crystal	space group	method	remark	highest phonon wavenumber at q = 0 (without LO–TO splitting) [cm^-1]	observed
Co2CdSi	P4/mmm	SevenNet-0 (machine-learned potential)	without LO-TO splitting	290	-
CoNiAl₂	P2₁	MACE-MPA-0 (machine-learned potential)	without LO-TO splitting	364	-
PdNiGeSi	Pmn2₁	SevenNet-0 (machine-learned potential)	doubtful: it relaxed to a cell whose proportions differ from the given one's by over 8%; without LO-TO splitting	371	-
Na₄MgTe₂Cl₂	I4/mmm	PET-OMat-S+D3(BJ) (machine-learned potential)	without LO-TO splitting	307	-
PbCdTe₂	R3̄m	PET-OMAD-S (machine-learned potential)	without LO-TO splitting	123	-
LiGaSSe	Pmn21	DFT (PBEsol)	without LO-TO splitting	386	-
CoNi₂	P3̄m1	PET-OMat-S (machine-learned potential)	without LO-TO splitting	270	-
HfTaC2	P4/mmm	MACE-MPA-0 (machine-learned potential)	without LO-TO splitting	638	-
SnSi₂Ge₃	P3m1	DFT (PBEsol)	without LO-TO splitting	457	-
Ga₃Al₂P₄As	Cm	MACE-MPA-0 (machine-learned potential)	without LO-TO splitting	419	-
ordered SnS₁.₂₅Se₀.₇₅	Pm	PET-OMAD-S+D3(BJ) (machine-learned potential)	without LO-TO splitting	314	-
MgSnBi2	R3m	SevenNet-l3i5 (machine-learned potential)	without LO-TO splitting	210	-
Sn₂CGe	R3m	PET-OMat-S (machine-learned potential)	without LO-TO splitting	496	-
Ti₃Co₂NiSi₃	Amm2	DFT (PBE)	without LO-TO splitting	431	-
BiSbSeTe₂	R3m	SevenNet-l3i5+D3(BJ) (machine-learned potential)	without LO-TO splitting	167	-
Cu₄OS	P4̄3m	SevenNet-0 (machine-learned potential)	without LO-TO splitting	547	-
LaCo₂Ge	R3̄m	SevenNet-0 (machine-learned potential)	without LO-TO splitting	247	-
ScTaRuFe	P4mm	DFT (PBEsol)	without LO-TO splitting	299	-
ordered In₀.₄Ga₀.₆P	R3m	PET-OMAD-S+D3(BJ) (machine-learned potential)	without LO-TO splitting	378	-
TiTaGe₂Si₂	F222	DFT (PBEsol)	without LO-TO splitting	381	-
FePtNi₂	Pmmm	EAM (force field)	without LO-TO splitting	295	-
YScN2	C2/m	DFT (PBEsol)	without LO-TO splitting	613	-
Fe₂PtPd	Pmmm	DFT (PBEsol)	without LO-TO splitting	245	-
Ga₂AlAsSb₂	Imm2	PET-OMat-S+D3(BJ) (machine-learned potential)	without LO-TO splitting	342	-
ordered In₀.₅Ga₀.₅S	P3m1	PET-MAD-S 1.6+D3(BJ) (machine-learned potential)	without LO-TO splitting	331	-
Sb₂SeTe₂	Pm	MACE-MPA-0+D3(BJ) (machine-learned potential)	without LO-TO splitting	183	Sb2SeTe2 (rhombohedral tetradymite-type, R-3m): highest zone-centre phonon 168 cm⁻¹ (300 K, polarised micro-Raman)
WSiC₂	P6₃mc	DFT (PBE)	without LO-TO splitting	760	-
SnGeSiN₄	P2₁/m	PET-OMat-S (machine-learned potential)	without LO-TO splitting	935	-
copper iron selenide	P3m1	MACE-MPA-0 (machine-learned potential)	without LO-TO splitting	237	-
FePd	R-3m	MEAM (force field)	without LO-TO splitting	172	-
Cd₄SSeTe₂	R3m	Stillinger-Weber (force field)	without LO-TO splitting	343	-
FeCoNi	I4mm	DFT (PBE)	without LO-TO splitting	257	-